{"compound": "Zr4PtCu", "space_group": "Cmmm", "method": "DFT (r2SCAN)", "unit cell dimension a [Å]": 4.640, "length of lattice vector b [Å]": 11.00, "c [Å]": 4.639, "ρ_calc [g/cm^3]": 8.744, "mean nearest-neighbour (NN) spacing [Å]": 2.876}
{"compound": "BeHgMg2Te6Zn2", "space_group": "C2, monoclinic", "method": "DFT (r2SCAN)", "unit cell dimension a [Å]": 6.220, "length of lattice vector b [Å]": 18.68, "c [Å]": 6.227, "ρ_calc [g/cm^3]": 5.299, "mean nearest-neighbour (NN) spacing [Å]": 2.618, "β angle of the conventional unit cell [°]": 90.10}
{"compound": "tantalum titanium niobium silicide (TaTiNb4Si4)", "space_group": "P4/m, tetragonal", "system": "(001) in-plane biaxial strain of +0.5%", "method": "DFT (r2SCAN)", "unit cell dimension a [Å]": 6.719, "c [Å]": 3.487, "ρ_calc [g/cm^3]": 7.517, "mean nearest-neighbour (NN) spacing [Å]": 2.530, "distance from silicon to the closest atom in its first coordination shell [Å]": 2.418, "largest Si–ligand distance in the first coordination shell [Å]": 2.689}
{"compound": "LiSr2CuAs2", "space_group": "P-6m2", "method": "DFT (r2SCAN)", "unit cell dimension a [Å]": 4.350, "c [Å]": 8.392, "ρ_calc [g/cm^3]": 4.777, "mean nearest-neighbour (NN) spacing [Å]": 2.764}
{"compound": "ordered Ge0.5Si2Sn0.5C2", "space_group": "I-4, tetragonal", "method": "DFT (r2SCAN)", "unit cell dimension a [Å]": 7.429, "c [Å]": 4.756, "ρ_calc [g/cm^3]": 4.450, "mean nearest-neighbour (NN) spacing [Å]": 1.982, "mean Si–neighbor distance (3 nearest neighbors) [Å]": 1.926}
{"compound": "scandium indium nitride (Sc2InN3)", "space_group": "Immm, orthorhombic", "method": "DFT (r2SCAN)", "unit cell dimension a [Å]": 3.238, "length of lattice vector b [Å]": 4.567, "c [Å]": 9.643, "ρ_calc [g/cm^3]": 5.746, "mean nearest-neighbour (NN) spacing [Å]": 2.244, "distance from nitrogen to the closest atom in its first coordination shell [Å]": 2.225}
{"compound": "Cs2Sn2Cl5I", "space_group": "Amm2", "system": "-1% biaxial strain in the (001) plane", "method": "hybrid DFT (HSE06)", "unit cell dimension a [Å]": 5.565, "length of lattice vector b [Å]": 11.81, "c [Å]": 11.55, "ρ_calc [g/cm^3]": 3.531, "mean nearest-neighbour (NN) spacing [Å]": 2.896, "distance from cesium to the closest atom in its first coordination shell [Å]": 3.562}
{"compound": "scandium silver chromium oxide (ScAgCr2O8)", "space_group": "I-4m2, tetragonal", "method": "hybrid DFT (HSE06)", "unit cell dimension a [Å]": 7.048, "c [Å]": 6.040, "ρ_calc [g/cm^3]": 4.259, "mean nearest-neighbour (NN) spacing [Å]": 1.741, "distance from silver to the closest atom in its first coordination shell [Å]": 2.333, "largest Ag–ligand distance in the first coordination shell [Å]": 2.529}
{"compound": "vanadium tungsten aluminum carbide (V3WAl2C2)", "space_group": "P3m1, trigonal", "method": "DFT (r2SCAN)", "unit cell dimension a [Å]": 2.921, "c [Å]": 13.21, "ρ_calc [g/cm^3]": 7.057, "mean nearest-neighbour (NN) spacing [Å]": 2.202}
{"compound": "LuMgNO", "space_group": "P4/mmm, tetragonal", "method": "DFT (r2SCAN)", "unit cell dimension a [Å]": 3.261, "c [Å]": 4.464, "ρ_calc [g/cm^3]": 8.018, "mean nearest-neighbour (NN) spacing [Å]": 2.232, "distance from magnesium to the closest atom in its first coordination shell [Å]": 2.232, "largest Mg–ligand distance in the first coordination shell [Å]": 2.306}
{"compound": "cesium pentafluoroaluminate", "space_group": "P4/mmm, tetragonal", "method": "hybrid DFT (HSE06)", "unit cell dimension a [Å]": 6.635, "c [Å]": 3.857, "ρ_calc [g/cm^3]": 3.793, "mean nearest-neighbour (NN) spacing [Å]": 2.133}
{"compound": "Mn-Co-Ga compound MnCo2Ga3", "space_group": "P4/mmm, tetragonal", "system": "(110) in-plane biaxial strain of -1.2%", "method": "DFT (r2SCAN)", "unit cell dimension a [Å]": 2.783, "c [Å]": 9.406, "ρ_calc [g/cm^3]": 8.708, "mean nearest-neighbour (NN) spacing [Å]": 2.471, "distance from manganese to the closest atom in its first coordination shell [Å]": 2.625, "largest Mn–ligand distance in the first coordination shell [Å]": 2.783}
{"compound": "magnesium silver indium selenide (MgAgInSe3)", "space_group": "Cm, monoclinic", "method": "hybrid DFT (HSE06)", "unit cell dimension a [Å]": 14.16, "length of lattice vector b [Å]": 4.256, "c [Å]": 6.094, "ρ_calc [g/cm^3]": 4.840, "mean nearest-neighbour (NN) spacing [Å]": 2.580, "β angle of the conventional unit cell [°]": 115.3}
{"compound": "Si2N2O", "space_group": "Cmc21", "method": "DFT (r2SCAN)", "unit cell dimension a [Å]": 8.885, "length of lattice vector b [Å]": 5.501, "c [Å]": 4.856, "ρ_calc [g/cm^3]": 2.804, "mean nearest-neighbour (NN) spacing [Å]": 1.663, "experiment": "a = 8.891, b = 5.478, c = 4.83 Å (diffraction, on the paper's own axes), density 2.8 g/cm³ (theoretical (fully dense) density)"}
{"compound": "MgHgSe2", "space_group": "I-42d", "method": "hybrid DFT (HSE06)", "unit cell dimension a [Å]": 6.045, "c [Å]": 12.19, "ρ_calc [g/cm^3]": 5.709, "mean nearest-neighbour (NN) spacing [Å]": 2.602, "distance from selenium to the closest atom in its first coordination shell [Å]": 2.578, "largest Se–ligand distance in the first coordination shell [Å]": 2.674}
{"compound": "Zn3Se2Te", "space_group": "I-4m2", "method": "DFT (PBEsol)", "unit cell dimension a [Å]": 4.100, "c [Å]": 17.27, "ρ_calc [g/cm^3]": 5.510, "mean nearest-neighbour (NN) spacing [Å]": 2.485}
{"compound": "potassium platinum sulfide (K2PtS2)", "space_group": "Immm, orthorhombic", "method": "DFT (r2SCAN)", "unit cell dimension a [Å]": 3.618, "length of lattice vector b [Å]": 7.104, "c [Å]": 9.410, "ρ_calc [g/cm^3]": 4.633, "mean nearest-neighbour (NN) spacing [Å]": 2.729, "experiment": "a = 3.59, b = 7.08, c = 9.37 Å (diffraction, on the paper's own axes)"}
{"compound": "beryllium mercury zinc sulfide (BeHgZnS3)", "space_group": "Imm2, orthorhombic", "method": "DFT (r2SCAN)", "unit cell dimension a [Å]": 3.738, "length of lattice vector b [Å]": 3.748, "c [Å]": 16.76, "ρ_calc [g/cm^3]": 5.249, "mean nearest-neighbour (NN) spacing [Å]": 2.278, "distance from mercury to the closest atom in its first coordination shell [Å]": 2.539}
{"compound": "ordered Mg0.25Cd0.25Zn0.5Te0.25Se0.75", "space_group": "Cm, monoclinic", "method": "DFT (r2SCAN)", "unit cell dimension a [Å]": 8.375, "length of lattice vector b [Å]": 8.428, "c [Å]": 7.324, "ρ_calc [g/cm^3]": 4.943, "mean nearest-neighbour (NN) spacing [Å]": 2.531, "β angle of the conventional unit cell [°]": 124.8}
{"compound": "Nb2O2IBr3", "space_group": "P1", "method": "r2SCAN+rVV10", "unit cell dimension a [Å]": 3.878, "length of lattice vector b [Å]": 7.171, "c [Å]": 7.352, "ρ_calc [g/cm^3]": 5.077, "mean nearest-neighbour (NN) spacing [Å]": 2.254}
{"compound": "lithium nickel phosphide (LiNi2P2)", "space_group": "I4/mmm, tetragonal", "method": "DFT (PBEsol)", "unit cell dimension a [Å]": 3.728, "c [Å]": 9.092, "ρ_calc [g/cm^3]": 4.895, "mean nearest-neighbour (NN) spacing [Å]": 2.318, "experiment": "a = 3.764, c = 9.202 Å (diffraction)"}
{"compound": "alpha-lead dioxide", "system": "+0.5% uniaxial strain parallel to [100]", "method": "DFT (r2SCAN)", "unit cell dimension a [Å]": 5.071, "length of lattice vector b [Å]": 5.934, "c [Å]": 5.468, "ρ_calc [g/cm^3]": 9.657, "mean nearest-neighbour (NN) spacing [Å]": 2.137, "distance from oxygen to the closest atom in its first coordination shell [Å]": 2.137, "experiment": "PbO2 (Pbcn): a = 4.948, b = 5.951, c = 5.497 Å (diffraction, on the paper's own axes); unstrained PbO2 (α, Pbcn): density 9530 kg/m³"}
{"compound": "lanthanum aluminum carbide (LaAl2C2)", "space_group": "P-3m1, trigonal", "method": "DFT (r2SCAN)", "unit cell dimension a [Å]": 3.500, "c [Å]": 6.602, "ρ_calc [g/cm^3]": 5.143, "mean nearest-neighbour (NN) spacing [Å]": 2.225}
{"compound": "AlAsIn2P2", "space_group": "Cm, monoclinic", "system": "pressure: 0.5 GPa", "method": "hybrid DFT (HSE06)", "unit cell dimension a [Å]": 21.32, "length of lattice vector b [Å]": 4.110, "c [Å]": 7.119, "ρ_calc [g/cm^3]": 4.441, "mean nearest-neighbour (NN) spacing [Å]": 2.460, "distance from indium to the closest atom in its first coordination shell [Å]": 2.518}